We ran DFT-PBE on YSc4Al3N8 [Pm] (remark: doubtful: it includes the strain energy of another functional's geometry) and found that its formation energy is -1.5 eV/atom.
When Hf$_2$P$_2$S (10-11) [P-3m1, trigonal] (t$_{film}$ = 9.3 Å) is calculated with WC, the work function is 3.4 eV.
When RuCoNiSi$_6$ (100) [Imm2, orthorhombic] (t$_{film}$ = 3.8 Å) is calculated with DFT-r2SCAN, the density of states within about 0.2 eV of the Fermi level is 0.461 states/eV per atom.
When Ag [Fm-3m] is calculated with DFT-r2SCAN, the volume is 17 Å³/atom. In the lab, it shows a volume of 17.05 Å³/atom (293 K, diffraction).
We ran PBE+D3(BJ) on an ultrathin sheet of LuVAs$_2$Cl$_2$ [Pm, monoclinic] (1L) and found that its formation energy is -0.8 eV/atom.
When the (100) surface of BPS4 [I-4] (7.9 Å film) is calculated with DFT-r2SCAN, the electron affinity is 3.5 eV.
We ran DFT (LDA) on a sheet of MoSeTe [P63mc] (2 layers) (remark: doubtful) and found that its ionization potential is 4.5 eV.
We ran DFT-PBEsol on RhPt [P4/mmm, tetragonal] and found that its resistivity times mean free path, ρλ (along c) is 3.081 10⁻¹⁶ Ω m².
We ran DFT-PBE on wurtzite CuCl (10-10) [P6$_3$mc, hexagonal] (t$_{film}$ = 12.9 Å) and found that its theoretical smallest direct gap is 1.179 eV. In experiments on bulk CuCl (zincblende, F-43m), the band gap is 3.4 eV.
We ran PET-OMat-S (machine-learned potential) on rock-salt BaS [Fm-3m] and found that its volume is 34 Å³/atom. In the lab, it shows a volume of 32.58 Å³/atom (diffraction).
We ran HSE06@PBE on an ultrathin sheet of BiSbTe$_3$ [C2/m, monoclinic] (2L) and found that its theoretical smallest direct gap is 0.847 eV.
When Hf$_2$PtNiSn$_2$ [R3m, rhombohedral] is calculated with DFT-PBEsol, the lowest optical phonon at the zone centre (negative if imaginary) is 90.42 cm⁻¹.
We ran PBE+D3(BJ) on the point defect P$_{S}$ (site 1 of 3) in ordered ZrS$_{1.5}$Te$_{0.5}$ [P3m1, trigonal] (doped with 8.33% phosphorus, biaxially strained by +3% in the ordered crystal's own (0001) plane) and found that its lattice constant a is 3.702 Å, its lattice constant c is 12.15 Å, its mean distance from the doped site to its 3 nearest neighbours is 2.476 Å and its change in volume per atom is 0.352 %.
We ran PBE+D3 on KHgAs (11-20) [P6$_3$/mmc, hexagonal] (t$_{film}$ = 9.0 Å) and found that its ionization potential is 3.8 eV.
We ran DFT-HSE06 on an ultrathin sheet of PbSnS$_2$ [P2$_1$/m, monoclinic] (1L) (remark: doubtful) and found that its electron affinity is 3.0 eV.
We ran DFT-HSE06 on the point defect Hf$_{Zr}$ in ZrSiS [P4/nmm, tetragonal] (-2.4% (001) epitaxial strain, dopant fraction 1/8) and found that its theoretical gap between filled and empty levels is 0.000 eV.
We ran DFT-PBE on the (110) surface of TiIn [P4/mmm] (10.5 Å film) and found that its density of states within about 0.2 eV of the Fermi level is 0.984 states/eV per atom.
When a (110) film of PtAl (about 13 Å thick, with Ge for the outermost Al) is calculated with PBE+rVV10L, the density of states within about 0.2 eV of the Fermi level is 0.389 states/eV per atom.
We ran vdW-DF-C09 on the (110) surface of NbP [I41md] (7.0 Å film) (remark: doubtful: it includes the strain energy of another functional's geometry) and found that its surface energy is 2.7 J/m2.
When the point defect V$_{Te}^{0}$ in 2H-WTe$_2$ (in the tellurium-rich limit, using a cell of 24 atoms) is calculated with PET-OMat-S (machine-learned potential) (remark: doubtful: it includes the strain energy of another functional's geometry), the formation energy is 2.7 eV.
We ran DFT-PBE on HfSiO4 [Pmma] and found that its theoretical band gap is 4.3 eV. In the lab, HfSiO4 (amorphous) shows a band gap of 6.0 eV.
We ran DFT (LDA) on the point defect V$_{Nb}^{0}$ in Ti$_2$NbN$_3$ [P-1, triclinic] (24-atom supercell, referenced to the pure elements) and found that its formation energy is 2.2 eV.
When a sheet of GeSb2S2Te2 [R3m] (1 layer) is calculated with rSCAN (remark: doubtful: it includes the strain energy of another functional's geometry), the formation energy is -0.1 eV/atom.
We ran DFT-PBE on Ta$_2$CP [P4/mmm, tetragonal] and found that its density of states within about 0.4 eV of the Fermi level is 0.446 states/eV per atom.